Simulation summary

Compound	Space group	observed	Method	Result
Cu2 Se4 Si1 Tl2	C2, No. 5	-	hybrid DFT (HSE06)	computed energy band gap 1.21 eV
SrCoH3	Pm-3m	-	DFT (r2SCAN)	crystallographic density D$_x$ 4.94 g cm⁻³; E$_{compound}$ − E$_{competing}$ phases 44 meV per atom; energy of cohesion 3.17 eV per atom
MnRuBr5	P1	-	r²SCAN+U+rVV10	formation enthalpy -0.70 eV per atom
NaV3(BO3)2(CO3)2	P-1	-	DFT (r2SCAN)	min(E$_{non}$-FM) − E$_{FM}$ 5 meV per magnetic atom
KZn2(BO3)Cl2	R32	optical gap = 6.39 eV (UV absorption)	DFT (r2SCAN)	computed energy band gap 4.35 eV
O4 Tc1 V1	Pc, No. 7	-	r²SCAN+U	largest site-resolved magnetic moment 1.48 Bohr magnetons; saturation magnetization 0.00 T; min(E$_{non}$-FM) − E$_{FM}$ -55.9 meV per magnetic atom
Ba1 Ni2 Sb4	I4/mmm, No. 139	-	DFT (r2SCAN)	total magnetic moment per atom 0.00 μ_B/atom
O6 Sb1 Ti1 Tm1	P312, No. 149	-	DFT (r2SCAN)	cell volume per atom 12.2 Å3/atom